Simulation summary

Within DFT (r2SCAN), BaSrPt2Ge6 (space group Amm2) is found to have a mass per unit volume of 8.251 g/cm³, an average nearest-neighbor distance of 2.685 Å, a c-axis length of 10.17 Å, a mean interatomic distance between barium and its 17 nearest neighbouring atoms of 3.455 Å and a mean interatomic distance between strontium and its 17 nearest neighbouring atoms of 3.445 Å.
HfNbFe (space group Imma, orthorhombic) was studied in HISS, where its lowest Γ-point phonon frequency excluding acoustic modes (imaginary reported as negative) equals 68.67 cm-1.
Within r2SCAN+D3(BJ), 3R-gallium selenide is found to have a relative energy E_rel (reference: P63/mmc structure) of -0.20 meV per atom.
Sc3In2AgSe8 (space group R3m, rhombohedral) was studied in hybrid DFT (HSE06), where its mass per unit volume equals 5.089 g/cm³, its average nearest-neighbor distance equals 2.628 Å, its a-axis lattice constant equals 7.966 Å, its c-axis length equals 19.67 Å and its In-site bond distance averaged over the first neighbor shell equals 2.709 Å.
Within DFT (r2SCAN), ordered RbCl0.25Br0.75 (space group Pm-3m, cubic) is found to have a volume per atom of 40.3 Å³ per atom.
Sc6Sn2N (space group Fm-3m, cubic) was studied in DFT (LDA), where its N(E) within ~0.2 eV of E_F equals 0.998 states/eV per atom.
Within HISS, Zr3GeO8 (space group I-42m, tetragonal) is found to have a theoretical E_gap of 6.61 eV.
Within evGW0@r2SCAN, Ba2BiI (space group R-3m, rhombohedral) is found to have a theoretical E_gap of 1.82 eV.
Within DFT (PBEsol), Mo2Co3Cu (space group R-3m, rhombohedral) (remark: without LO-TO splitting) is found to have a highest Γ-point phonon frequency of 423 cm-1.
BaIrNiZn (space group R3m, rhombohedral) was studied in DFT (PBEsol), where its E_form equals -0.16 eV/atom.
cubic Laves phase YNi2 was studied in DFT (r2SCAN), where its volume per atom equals 15.1 Å³ per atom. When it is measured, the volume is 15.43 Å³/atom (diffraction).
Within hybrid DFT (HSE06), InAl4N2As3 (space group I-4m2, tetragonal) (in the GaAl4N2As3 lattice) is found to have a theoretical E_gap of 0.00 eV.
VTiWSi6 (space group P2, monoclinic) was studied in SCAN, where its theoretical E_gap equals 0.00 eV.
Within DFT (LDA), 1T-hafnium diselenide (space group P-3m1, trigonal) (under an applied pressure of 1 GPa) is found to have a theoretical E_gap of 0.00 eV. Measurements on HfSe2 (P-3m1) at ambient pressure find a band gap of 1.0 eV (295 K, scanning tunnelling spectroscopy).
Within DD-RSH-CAM, Cs2RbScF6 (space group Fm-3m, cubic) is found to have a theoretical minimum direct band gap of 12.81 eV.
Within DFT (LDA), RbMgAgTe2 (space group I-4m2, tetragonal) is found to have an average electron effective mass of 0.15 m₀.